1. Al3B3As4Sb2 in P3m1, +0.75% biaxial strain in the (0001) plane: r²SCAN strain energy E_s 1.251 meV per atom, average in-plane stress (tensile positive) 1.317 GPa
2. L12 MnNi3 in Pm-3m, +0.8% biaxial strain in the (001) plane: MACE-MPA-0 (machine-learned potential) strain energy E_s 1.269 meV per atom, average in-plane stress (tensile positive) 2.181 GPa
3. Ga3AlNSb2As in Pm: r²SCAN volumetric mass density 5.423 g cm⁻³, average nearest-neighbour interatomic distance 2.263 angstrom, cell length a 6.467 angstrom, lattice constant b 3.900 angstrom, c 6.904 angstrom, interaxial angle β in the conventional cell 90.75 degrees
4. LiIrO2 in P-3m1: r²SCAN+D3(BJ)-ATM lowest zone-centre optic mode frequency (negative when imaginary) -171.8 1/cm, relative permittivity ε_r (electronic contribution, averaged over directions) 5.582, polarization-averaged long-wavelength refractive index 2.362, birefringence (n_e − n_o) -0.582
5. η-Ti3N2: r²SCAN cell length a 2.997 angstrom, c 21.50 angstrom, volumetric mass density 5.113 g cm⁻³, average nearest-neighbour interatomic distance 2.089 angstrom, shortest N–X distance (X in the first shell) 2.079 angstrom, d_max from N to its first coordination shell 2.128 angstrom
6. PbTe in P63/mmc, -2.4% biaxial strain in the (11-20) plane: GFN1-xTB (tight binding) lowest zone-centre optic mode frequency (negative when imaginary) 58.25 1/cm
7. SrZrNi2 in P4/mmm: r²SCAN enthalpy of formation -0.1 eV per atom
8. Sn5C3 in I-42m: PET-OMat-S+D3(BJ) (machine-learned potential) enthalpy of formation 0.8 eV per atom
9. Mg2Zn3S3Te2 in R3m, +2% uniaxial strain along [1-100], other dimensions held: HSE lowest zone-centre optic mode frequency (negative when imaginary) 30.23 1/cm
10. Si3GeS4Se4 in P1: DFT-LDA (remark: doubtful) hole effective mass m_h* harmonically averaged over directions 1.378 mₑ
11. Na2RuBr6 in R-3: DFT-LDA average DOS within approximately ±0.2 eV of the Fermi level 0.602 states/eV per atom, spin polarization around the Fermi energy -94.66 %, maximum local spin moment 1.330 μB
12. SrPdAg4 in P-6m2: r²SCAN (remark: without LO-TO splitting) highest phonon wavenumber at q = 0 (without LO–TO splitting) 203 1/cm
13. Zr5NbN6 in P-6m2: r²SCAN enthalpy of formation -1.8 eV per atom
14. Mg2Hf2AsP3 in Pm: r²SCAN volumetric mass density 6.209 g cm⁻³, average nearest-neighbour interatomic distance 2.646 angstrom, cell length a 6.518 angstrom, lattice constant b 3.761 angstrom, c 6.622 angstrom, interaxial angle β in the conventional cell 109.1 degrees
15. Zr3Nb3C4 in C2: r²SCAN ⟨d_NN⟩ (Nb site, 4-fold coordination) 2.250 angstrom
16. FeB-type MnB in Pnma, +2% biaxial strain in the (100) plane: HSE (remark: doubtful: it relaxed to a cell whose proportions differ from the given one's by over 8%) mean atomic volume 10 Å3/atom [experiment: unstrained MnB (Pnma): volume = 8.59 Å³/atom (300 K, diffraction)]
17. Sc3AsSe3Te3 in R3m: r²SCAN+D3(BJ) m_e* 0.74 mₑ
18. In4N2PAs in P3m1: rev-vdW-DF2 (remark: doubtful: it includes the strain energy of another functional's geometry) enthalpy of formation 0.1 eV per atom
19. MgHgS2 in R-3m: MGGAC theoretical min. direct gap 2.695 eV
20. Al2CO in P-4m2, +2% biaxial strain in the (001) plane: DFT-LDA mean atomic volume 11 Å3/atom
21. NbTiZnIn in P4mm: PET-OMat-S (machine-learned potential) lowest zone-centre optic mode frequency (negative when imaginary) 96.56 1/cm
22. Mg2Cd3Se5 in I-4m2, -0.5% biaxial strain in the (001) plane: TASK theoretical min. direct gap 2.852 eV
23. AgGaS2 in Cc: TPSSh theoretical min. direct gap 1.950 eV [experiment: AgGaS2 (I-42d): band gap = 2.56 eV]
24. In5Ga2P3Bi4 in R3m: PET-MAD-S 1.6 (machine-learned potential) enthalpy of formation -0.1 eV per atom
25. half-Heusler ZrPdSn: HSE12s theoretical min. direct gap 1.349 eV
26. WTaTiC3 in P-6: r²SCAN enthalpy of formation -0.2 eV per atom
27. SrCdSSe in R3m: TM m_e* 0.18 mₑ
28. LaScTa2O8 in C2: MACE-MPA-0 (machine-learned potential) enthalpy of formation -3.3 eV per atom
29. cubic Mn2RuSn in F-43m: PET-OMat-S (machine-learned potential) lowest zone-centre optic mode frequency (negative when imaginary) 146.1 1/cm
30. MnCuZn6 in P4/mmm, +2% biaxial strain in the (001) plane: r²SCAN mean atomic volume 14 Å3/atom
31. CsKBr2 in R-3m, at 1 GPa: r²SCAN lowest zone-centre optic mode frequency (negative when imaginary) 68.30 1/cm
32. Ti2AlC in R-3m: PET-OMat-S (machine-learned potential) (remark: without LO-TO splitting) highest phonon wavenumber at q = 0 (without LO–TO splitting) 652 1/cm